Computed values

Compound & Symmetry & Case & Theory & Computed electronic band gap [eV] & observed \\
\hline
MgCd$_{2}$S$_{3}$ & I-4m2 & - & HSE06@PBE & 2.7 & - \\
MoAlN$_{2}$ & P3m1 & - & DFT (r2SCAN) & 0.0 & - \\
CuPt-ordered In2PAs & R3m & - & DFT (PBEsol) & 0.0 & - \\
zinc-blende AlAs & - & +1.6% (111) biaxial strain, out-of-plane dimension fixed & DFT (r2SCAN) & 1.8 & unstrained AlAs (cubic, F-43m): band gap = 2.16 eV (indirect) \\
NbSiAs & P4/nmm & +2% biaxial strain in the (001) plane & DFT (r2SCAN) & 0.0 & unstrained NbSiAs (P4/nmm): band gap = 0 eV (a metal, no gap) \\
VTiC & R3m & with the lattice vectors of ZrTiC & DFT (PBEsol) & 0.0 & - \\
diamond cubic Si & Fd-3m & under 1.5 GPa pressure & GW (G₀W₀@PBE) & 1.0 & Si (cubic, Fd-3m) at ambient pressure: band gap = 1.09 eV (300 K) \\
BeCdSeTe & Pmm2 & - & GW (G₀W₀@PBE) & 1.9 & - \\
KI & Fm-3m & on the lattice of RbI & GW (G₀W₀@PBE) & 5.8 & unstrained KI (rocksalt, Fm-3m): band gap = 6.0 eV \\
rutile MgF$_{2}$ & - & - & GW (G₀W₀@PBE) & 11.3 & optical gap = 11.8 eV (single crystal) \\
ordered Ga$_{0.5}$Al$_{0.5}$N & P3m1 & -1.2% biaxial strain parallel to (0001) & HSE06@PBE & 4.3 & - \\
HfMoTi$_{2}$N$_{4}$ & P4mm & - & r2SCAN+SOC & 0.0 & - \\